Calculated properties

Q: What does r2SCAN give for tetragonal HfO6Pb2Zr (space group I4mm) ((110) in-plane biaxial strain of +2%, no out-of-plane cell relaxation) (remark: doubtful)?
A: The directionally averaged hole effective mass (harmonic mean) is 0.633 m₀.

Task: estimate the r2SCAN+D3(BJ) result for orthorhombic metatelluric acid (space group P212121) ((001) in-plane biaxial strain of -2.25%, no out-of-plane cell relaxation) (remark: doubtful).
Answer: directionally averaged hole effective mass (harmonic mean) 4.976 m₀

Task: estimate the r2SCAN result for monoclinic Al4F3N3 (space group C2) ((001) plane strained biaxially by -1%).
Answer: directionally averaged hole effective mass (harmonic mean) 1.945 m₀, elastic strain energy 2.454 meV atom⁻¹ and average of the two in-plane principal stresses (tension taken as positive) -3.769 GPa

Task: estimate the PBE result for orthorhombic HfO8Ti3 (space group Pmm2) (remark: doubtful).
Answer: directionally averaged hole effective mass (harmonic mean) 1.126 m₀

Task: estimate the LDA result for a nanosheet of antimony triselenide.
Answer: directionally averaged hole effective mass (harmonic mean) 0.593 m₀

Task: estimate the PBE result for orthorhombic GeNNaO (space group Pca21) (+1.5% [001]/[010] shear strain) (remark: doubtful).
Answer: directionally averaged hole effective mass (harmonic mean) 3.073 m₀

Q: What does r2SCAN give for monoclinic In8SSe6Te (space group Cm)?
A: The directionally averaged hole effective mass (harmonic mean) is 0.235 m₀.

Q: What does r2SCAN give for SnWO5 (space group I4mm) (remark: doubtful)?
A: The directionally averaged hole effective mass (harmonic mean) is 1.514 m₀.

Q: What does LDA+U give for orthorhombic Hf3O8Ti (space group C222) (remark: doubtful)?
A: The directionally averaged hole effective mass (harmonic mean) is 2.886 m₀.

Task: estimate the rev-vdW-DF2 result for rhombohedral InN2Y (space group R-3m).
Answer: directionally averaged hole effective mass (harmonic mean) 0.431 m₀

Q: What does PBEsol give for cubic BaZrO3 (space group Pm-3m) (remark: doubtful)?
A: The directionally averaged hole effective mass (harmonic mean) is 1.272 m₀.

Q: What does PBEsol give for orthorhombic BaO6PbZr2 (space group Amm2) (pressure: 6 GPa) (remark: doubtful)?
A: The directionally averaged hole effective mass (harmonic mean) is 1.585 m₀.

Q: What does PBEsol give for rhombohedral lithium scandium tetrafluoride (space group R-3m) (+4.5% [0001]/[1-100] shear strain) (remark: doubtful)?
A: The directionally averaged hole effective mass (harmonic mean) is 2.195 m₀.

Q: What does GLLB-SC give for SiO2 (space group P6222) (+2% biaxial strain in the (0001) plane, other dimensions held) (remark: doubtful)?
A: The directionally averaged hole effective mass (harmonic mean) is 3.444 m₀.

Task: estimate the vdW-DF-cx result for monoclinic MgO6Zn5 (space group Cm) ((001) plane strained biaxially by +0.8%).
Answer: directionally averaged hole effective mass (harmonic mean) 0.600 m₀, elastic strain energy 0.768 meV atom⁻¹ and average of the two in-plane principal stresses (tension taken as positive) 1.367 GPa

Q: What does r2SCAN+rVV10 give for monoclinic Mo4S3Te5 (space group Cm) (-2.4% axial strain in the [010] direction)?
A: The directionally averaged hole effective mass (harmonic mean) is 1.442 m₀, the elastic strain energy is 6.337 meV atom⁻¹ and the tension-positive uniaxial stress is -3.830 GPa.

Q: What does LDA give for orthorhombic O7Sc2SiZr (space group Cmc21) (remark: doubtful)?
A: The directionally averaged hole effective mass (harmonic mean) is 1.593 m₀.

Task: estimate the PBE+D3(BJ) result for orthorhombic AlB7N8 (space group Pmm2) (remark: doubtful).
Answer: directionally averaged hole effective mass (harmonic mean) 1.121 m₀

Task: estimate the rev-vdW-DF2 result for cubic FH3Na4 (space group Pm-3m) (-0.5% axial strain in the [110] direction) (remark: doubtful).
Answer: directionally averaged hole effective mass (harmonic mean) 1.488 m₀

Q: What does PBE give for monoclinic ClF2Na3 (space group C2/c) (remark: doubtful)?
A: The directionally averaged hole effective mass (harmonic mean) is 2.666 m₀.

Task: estimate the PBE result for monoclinic C6Si5Sn (space group Cm) ((001) plane strained biaxially by +1.2%).
Answer: directionally averaged hole effective mass (harmonic mean) 0.567 m₀

Q: What does PBEsol give for W3MoO12 (space group Pmm2) (-3% uniaxial strain along [001]) (remark: doubtful)?
A: The directionally averaged hole effective mass (harmonic mean) is 1.663 m₀.

Q: What does LDA give for trigonal AlGa2InSe4 (space group P3m1) ((0001) plane strained biaxially by +1%)?
A: The directionally averaged hole effective mass (harmonic mean) is 0.173 m₀.

Task: estimate the WC result for orthorhombic AuI2K5O2 (space group Pbam) (pressure: 1 GPa) (remark: doubtful: the result may have an error that comes from the set-up or the analysis).
Answer: directionally averaged hole effective mass (harmonic mean) 5.942 m₀

Q: What does vdW-DF-cx give for TiO2-II (space group Pbcn) (+1.5% biaxial strain in the (010) plane)?
A: The directionally averaged hole effective mass (harmonic mean) is 1.927 m₀, the elastic strain energy is 5.210 meV atom⁻¹ and the average of the two in-plane principal stresses (tension taken as positive) is 5.462 GPa.
Experiment gives unstrained TiO2 (anatase, I41/amd) a hole mass of 0.8 m_e (298 K).

Q: What does PBE give for Sr3HfPb2O9 (space group Cmmm)?
A: The directionally averaged hole effective mass (harmonic mean) is 1.296 m₀.

Q: What does PBE+D3(BJ) give for monoclinic HfS2Se2Zr (space group Cm) (+0.75% axial strain in the [001] direction)?
A: The directionally averaged hole effective mass (harmonic mean) is 0.301 m₀, the elastic strain energy is 0.449 meV atom⁻¹ and the tension-positive uniaxial stress is 0.887 GPa.

Task: estimate the vdW-DF result for layered Li2MnO3.
Answer: directionally averaged hole effective mass (harmonic mean) 3.147 m₀ and largest atomic spin magnetic moment 2.600 μ_B
In experiments on it, the ordered moment is 2.345 μB (for Mn, 6 K, neutron powder diffraction).

Task: estimate the PBE result for tetragonal InKSe2 (space group I-42d) ((001) plane strained biaxially by +2%).
Answer: directionally averaged hole effective mass (harmonic mean) 0.612 m₀, elastic strain energy 2.889 meV atom⁻¹ and average of the two in-plane principal stresses (tension taken as positive) 0.687 GPa

Q: What does PBE give for tetragonal bismuth niobate (space group I-4m2)?
A: The directionally averaged hole effective mass (harmonic mean) is 0.804 m₀.

Q: What does PBE give for monoclinic yttrium tantalate (space group P21)?
A: The directionally averaged hole effective mass (harmonic mean) is 1.702 m₀.

Task: estimate the SCAN result for tetragonal Ba2HfO6Pb (space group P4/mmm) (remark: doubtful).
Answer: directionally averaged hole effective mass (harmonic mean) 0.825 m₀